* SbTeI in C2/m, monoclinic: rev-vdW-DF2 volume per atom 35.5 Å3/atom; vs observed: volume = 34.63 Å³/atom (diffraction)
* SbTeSe3 in P2_1/m, monoclinic: r2SCAN+rVV10 min. plasma freq. over all directions 1.43 eV, highest Drude plasma frequency along any direction 3.50 eV, ω_p (E ∥ a) 1.46 eV, ω_p (E ∥ b) 3.25 eV, plasma energy along the c direction 3.50 eV, square root of the Fermi-surface average of v_F² 5.09 10⁵ m/s
* AlPt3Fe2 in Cmmm, orthorhombic: r2SCAN meta-GGA largest local moment 3.32 Bohr magnetons, magnetization 0.99 T, magnitude of the spin polarisation of the Fermi-level density of states 49 %, magnetic energy difference ΔE = E_other − E_FM (lowest-energy other order) 27 meV per magnetic atom
* BaCaFeN2 in C2/m: r2SCAN meta-GGA κ-weighted median phonon MFP (r2SCAN, BTE, 300 K) 61.2 nm, four-phonon (4ph) share of scattering among the phonons responsible for heat transport at 300 K from the Peierls–Boltzmann equation in r2SCAN 4.0 %
* Au5Sr7 in C2/m, monoclinic: r2SCAN+rVV10 minimum ħω_p over polarizations 2.33 eV, second-highest principal plasma energy divided by the highest 0.95, solar absorption efficiency of a flat surface 37 %, visible light transmittance of a film 10 nm thick 48 %, −ε_1/ε_2 at 633 nm 0.97, reflectivity at 633 nm 68 %
* MgHg2Se3 in Imm2, temperature: 300: GGA-PBEsol 4ph share of the total scattering rate of heat-carrying phonons in a PBEsol phonon BTE calculation at 300 K 36.0 %, phonon mean free path at 50% cumulative lattice thermal conductivity at 300 K (BTE, PBEsol) 40.3 nm
* BiK3As6Se12 in P-3, trigonal: r2SCAN+rVV10 volume per atom 28.5 Å3/atom
* CrY3O6 in R-3, rhombohedral: r2SCAN meta-GGA density 5.13 g/cc, energy relative to competing phases 33 meV per atom, energy of cohesion 6.80 eV per atom
* FeMnB2 in P2_1/m, monoclinic: r2SCAN meta-GGA mean imaginary relative permittivity ε″ due to interband transitions in the 800–2500 nm range 34.8, mean absorption cross section per unit volume of a small sphere in water at wavelengths from 700 to 1350 nm 4.8 μm² per μm³, mean absorption cross section per unit volume of a small sphere in water at wavelengths from 400 to 700 nm 15.5 μm² per μm³
* TaYB4 in P6/mmm, hexagonal: r2SCAN meta-GGA formation energy from the elements -0.79 eV per atom
* Zn2La4O in I4/mmm, tetragonal: r2SCAN meta-GGA formation energy from the elements -1.04 eV per atom
* SrAs2O6 in P-31m: GGA-PBEsol net magnetization 0.00 Bohr magnetons per atom